compound & symmetry & case & method & remark & result & measured \\
\hline
rocksalt PbTe & Fm-3m, No. 225 & - & WC & - & calculated smallest direct gap 0.639 eV & smallest direct gap = 0.32 eV (rocksalt, 300 K) \\
Te4 Ti1 Zr1 & - & freestanding sheet & HSE06 & - & calculated band gap 0.00 eV & - \\
rocksalt InN & - & - & WC & - & longitudinal speed of sound in a polycrystal 6.026 km/s; transverse speed of sound in a polycrystal 3.498 km/s; elastic Debye temperature 493.5 K & InN (P63mc): Debye temperature = 660 K (calorimetric, fit over narrow temperature range, heat capacity Debye fit) \\
L10 PtMn & - & - & PBEsol & doubtful: the run may have ended in a false, metastable or unconverged electronic or spin state & formation energy -0.38 eV per atom & - \\
Ga1 In4 P3 Sb2 & R3m, No. 160 & - & PBEsol & - & calculated band gap 0.00 eV & - \\
In1 N12 Sc2 Y9 & C2/m, No. 12 & +2% axial strain in the [001] direction & PBE & doubtful & electron effective mass 0.25 electron masses & - \\
Li5Cl4Br & R-3m & - & BLYP & doubtful: it includes the strain energy of another functional's geometry & formation energy -1.85 eV per atom & - \\
rocksalt TaC & Fm-3m, No. 225 & - & r²SCAN & - & volume 11.1 Å³ per atom & volume = 11.04 Å³/atom (diffraction) \\
B2AlP2As & P3m1 & +1.2% uniaxial strain along [0001] & PBE & - & lattice constant a 3.478 Å; lattice constant c 8.879 Å; density 3.311 g/cm³; mean distance to the nearest neighbour 2.055 Å; shortest distance from P to its first shell of neighbours 1.974 Å; longest distance from P to its first shell of neighbours 2.104 Å & - \\
half-Heusler MgAuSn & F-43m & - & PBEsol & - & volume 22.0 Å³ per atom & volume = 21.95 Å³/atom (diffraction) \\
RuPd & P4/mmm & - & PBE & - & volume 14.5 Å³ per atom & - \\
In2GeSiO7 & Cm & +1.2% biaxial strain in the (001) plane & PBE & doubtful & hole mass (harmonic mean over directions) 1.611 m_e & - \\
Li4CaCdGe2 & R-3m & +2% biaxial strain in the (0001) plane & PBEsol & - & density of states within about 0.2 eV of the Fermi level 0.247 states/eV per atom & - \\
fcc Ni & - & - & PBE & - & bulk modulus 192 GPa & bulk modulus = 183 GPa (isothermal) \\
tetragonal BaTiO3 & P4mm & - & optB88-vdW & without LO-TO splitting & highest zone-center phonon 555 cm⁻¹ & highest zone-centre phonon = 515 cm⁻¹ (single crystal, Raman) \\
stishovite (SiO$_{2}$) & - & - & LAK & doubtful: it includes the strain energy of another functional's geometry & formation energy -2.84 eV per atom & formation enthalpy = -874.4 kJ/mol (stishovite, 298 K) \\